First-principles data

When Mg4Sc3Ag (Im-3m) is calculated with PBEsol, the volume is 22 Å^3/atom.

We ran PET-OMAD-S (machine-learned potential) on Hf3CN2 (P-3m1) and found that its volume is 12 Å^3/atom.

When BaCaAu<sub>2</sub>P<sub>2</sub> (P-3m1, #164) is calculated with r²SCAN, the volume is 23 Å^3/atom.

We ran WC on HfNbSi2As2 (P4mm) and found that its volume is 17 Å^3/atom.

We ran r²SCAN on Cs<sub>2</sub>WOCl<sub>5</sub> (I4mm, #107) and found that its volume is 30 Å^3/atom.

We ran vdW-DF-cx on As (R-3m, #166) and found that its volume is 26 Å^3/atom. Experiment gives As (Cmce) a volume of 22.13 Å³/atom (diffraction).

We ran r2SCAN+SOC on CuTi2As3 (P-4m2) and found that its volume is 16 Å^3/atom.

We ran PET-MAD-S 1.6 (machine-learned potential) on Nb2MoW (Imm2) and found that its volume is 17 Å^3/atom.

When Na<sub>4</sub>BrCl<sub>3</sub> (Amm2, #38) is calculated with PBEsol, the volume is 32 Å^3/atom.

We ran HSE06 on 4H-Ag (P6<sub>3</sub>/mmc, #194) (uniaxial [11-20] strain of -2.4%) and found that its volume is 18 Å^3/atom. Experiment gives unstrained Ag (P63/mmc) a volume of 18.04 Å³/atom (diffraction).

We ran LDA on Hg4S2SeTe (I-42m) and found that its volume is 28 Å^3/atom.

We ran PBEsol on SrCaSc<sub>4</sub>O<sub>8</sub> (F-43m, #216) (+1.5% (110) biaxial strain) and found that its volume is 14 Å^3/atom.